- As5P3 in P1, 75% unlike-species pairs, P1 ordering: rVV10 (remark: doubtful: the gap is so narrow that the bands may be crossed or inverted) calculated minimum direct band gap 0.029 eV
- AmBr2 (americium(II) bromide) in P21/c: WC largest single-site spin moment (m_max) 6.616 Bohr magnetons
- orthorhombic inverse perovskite Sr3SiO: HSE06 calculated minimum direct band gap 0.841 eV [experimental value: band gap 0.84 eV (powder, diffuse reflectance)]
- BaSb2O6 (barium metaantimonate) in P-31m, lattice fixed to that of PbSb2O6: GGA-PBEsol (remark: without LO-TO splitting) highest optical phonon frequency at Γ 675 cm-1
- TiPd2Co in P4/mmm: GGA-PBEsol calculated bandgap 0.00 eV
- ordered FrNa0.5Li0.5Se in P-4m2, +1.5% strain applied along the [100] axis: HSE06 lattice parameter c 8.161 Å, density 5.304 g/cc, average distance from each atom to its closest neighbor 3.129 Å, minimum first-shell distance around Na 2.846 Å, longest center-to-vertex distance in the Na coordination polyhedron 2.870 Å, average transverse strain -0.474 %
- C4S6 in P21/c: PBEsol+D3(BJ) calculated minimum direct band gap 1.553 eV
- K2HfRuO6 in Fm-3m: r²SCAN C44 87.88 GPa, largest single-site spin moment (m_max) 1.355 Bohr magnetons, VRH Poisson's ratio 0.244, isotropic aggregate VP 7.404 km s⁻¹, transverse acoustic velocity vT in polycrystalline form 4.306 km s⁻¹, elastic-constant Debye temperature TD 610.5 K